Simulation summary

Stillinger-Weber (force field) predicts that a two-dimensional structure of WMoS₄ (-1.5% biaxial strain in its plane) has an energy relative to the unstrained cell of 5.978 meV/atom and a mean in-plane stress, positive in tension of -2.352 N/m.
LDA gives Mg₂CuZnO₄ (space group P4/mmm, #123) a density of states within about 0.2 eV of the Fermi level of 0.173 states/eV per atom.
HSE06 predicts that M'-YTaO4 (space group P2/c) has a calculated smallest direct gap of 6.022 eV. Measurements on YTaO4 (C2/c) find a band gap of 5.0 eV (transmittance).
LDA predicts that a two-dimensional structure of HfSSe (+1.5% biaxial strain in its plane) has a mean electron mass of 0.37 electron masses.
PBE predicts that goethite (HFeO₂) (space group Pnma, #62) (+3% biaxial strain in the (010) plane, other dimensions held) has a mean distance to the nearest neighbour of 1.441 Å, a shortest distance from H to its first shell of neighbours of 0.985 Å and a longest distance from H to its first shell of neighbours of 0.985 Å.
PBEsol predicts that MgHgSeTe (space group Pmm2) has a volume of 30.6 Å³ per atom.
MACE-MPA-0 (machine-learned potential) predicts that Ti₃W₂Si₃ (space group P6₃/mcm, #193) has a lowest optical phonon at the zone centre (negative if imaginary) of 83.39 cm⁻¹.
PET-OMat-S (machine-learned potential) gives IrPdNi₂Si₄ (space group Pm, #6) a lowest optical phonon at the zone centre (negative if imaginary) of 115.0 cm⁻¹.
PBE gives KTi₂TaO₆ (space group P4mm, #99) (remark: not the ground state) a net moment of 0.16 μB per atom.
PBEsol gives InTaN2O (space group C2/m) (at 12 GPa) a volume of 11.5 Å³ per atom.
LDA gives zinc blende ZnS a lattice constant a of 5.305 Å, a density of 4.335 g/cm³, a mean distance to the nearest neighbour of 2.297 Å, a shortest distance from S to its first shell of neighbours of 2.297 Å and a longest distance from S to its first shell of neighbours of 2.297 Å. Experiment gives it a = 5.41 Å (cubic (c-ZnS)) and a density of 4.09 g/cm³ (α, cubic, 293 K).
GFN1-xTB (tight binding) predicts that Ge₅Si₉ (space group C2, #5) (+0.8% biaxial strain in the (001) plane) (remark: doubtful: the gap is so narrow that the bands may be inverted) has a mean electron mass of 0.35 electron masses.
PBE0 predicts that Hf2TiO6 (space group P-3m1) (at 20 GPa) has a calculated band gap of 4.41 eV.
GW (G0W0@LDA) predicts that zinc-blende BeSe (-1.2% uniaxial strain along [111]) has a calculated smallest direct gap of 5.526 eV. When unstrained BeSe (zincblende, F-43m) is measured, the smallest direct gap is 5.5 eV (direct gap at zone centre).
LDA gives Sn3HfF10 (space group Pmmm) (at 9 GPa) a calculated band gap of 2.02 eV.
HSE06@PBE predicts that SiGe5N8 (space group Pm) (+2% biaxial strain in the (001) plane) has a calculated smallest direct gap of 3.317 eV.
PBE predicts that Ru₂Co₃AgAl₆ (space group P-3m1, #164) has a volume of 13.1 Å³ per atom.
PBE predicts that Pb₅CdTe₆ (space group C2/m, #12) has a shortest distance from Cd to its first shell of neighbours of 3.118 Å and a longest distance from Cd to its first shell of neighbours of 3.134 Å.
r²SCAN gives AlN a lowest optical phonon at the zone centre (negative if imaginary) of 249.3 cm⁻¹ and a mean electronic relative permittivity of 4.201. In the lab, it shows an electronic permittivity of 4.6.
PBE gives NbW₂Mo (space group C2/m, #12) (C2/m order with 67% unlike pairs) (remark: doubtful: it includes the strain energy of another functional's geometry) an energy of formation of -0.06 eV per atom.
PBE predicts that Cd4Zn4STe7 (space group Cm) (+2% biaxial strain in the (100) plane) has a calculated band gap of 0.46 eV.
PBE predicts that NbRu (space group P4/mmm) (remark: without LO-TO splitting) has a top optical phonon of 145 cm⁻¹.
LDA predicts that Mg₃Cd₅O₈ (space group Pm, #6) (remark: doubtful: the gap is so narrow that the bands may be inverted) has a mean electron mass of 0.13 electron masses.
vdW-DF-cx predicts that Ba₂SrTi₃O₉ (space group Pmm2, #25) (remark: doubtful) has a hole mass (harmonic mean over directions) of 1.221 m_e.